rev-vdW-DF2 predicts that ordered GeS0.25Se0.75 (Pm) (+1% (001) biaxial strain) has a computed band gap Eg of 0.95 eV. In experiments on GeS0.25Se0.75 (alloy, Pnma), the band gap is 1.27 eV (nanostructure, diffuse reflectance).
GGA-PBEsol gives GeTiO4 (Cmmm) a cell volume per atom of 9.9 Å^3/atom.
rev-vdW-DF2 predicts that Ge2ScGaTe5 (P3m1) has a cell volume per atom of 27.9 Å^3/atom.
MACE-MPA-0 (machine-learned potential) predicts that gallium vanadium carbide (GaVC2) (R3m) has a cell volume per atom of 12.0 Å^3/atom.
GGA-PBEsol gives lithium silver chloride (Li5AgCl6) (P-3m1) an enthalpy of formation of -1.63 eV/atom.
GGA-PBE predicts that an isolated sheet of In2STe2 has an average nearest-neighbour interatomic distance of 2.822 Å, a height difference Δz between the highest and lowest atoms of 6.873 Å, a unit-cell parameter a of 4.106 Å and a first-shell ⟨d⟩ at the In site of 2.869 Å.
GGA-PBEsol predicts that NaMg4Sc intermetallic (F-43m) (under uniaxial strain of -2.4% in the [111] direction) has a cell volume per atom of 24.3 Å^3/atom.
GGA-PBEsol predicts that ordered SrHf0.5Zr0.5O3 (P4/mmm) (under an applied pressure of 20 GPa) has a computed band gap Eg of 3.63 eV.
PET-OMat-S (machine-learned potential) gives GdB3O6 (gadolinium metaborate) (C2/c) a cell volume per atom of 10.1 Å^3/atom. In the lab, it shows a volume of 9.81 Å³/atom (diffraction).
r2SCAN meta-GGA predicts that an isolated sheet of ordered Sn0.5Ge0.5Bi2Te4 (under an in-plane biaxial strain of +3.6%) has an electron affinity of 4.73 eV.
SCAN gives ordered W0.2Mo0.8As0.8P0.2 (Cm) (+2.4% (001) biaxial strain) a computed band gap Eg of 0.00 eV.
GGA-PBE predicts that fluorite-type CoSi2 (Fm-3m) (+3% uniaxial strain along [111]) has a DOS within ~0.2 eV of EF of 0.364 states/eV per atom, a mean magnitude of the group velocity on the Fermi surface of 7.045 10⁵ m/s, an E_strained − E_unstrained of 7.030 meV/atom and an axial stress under uniaxial loading (tensile positive) of 5.825 GPa.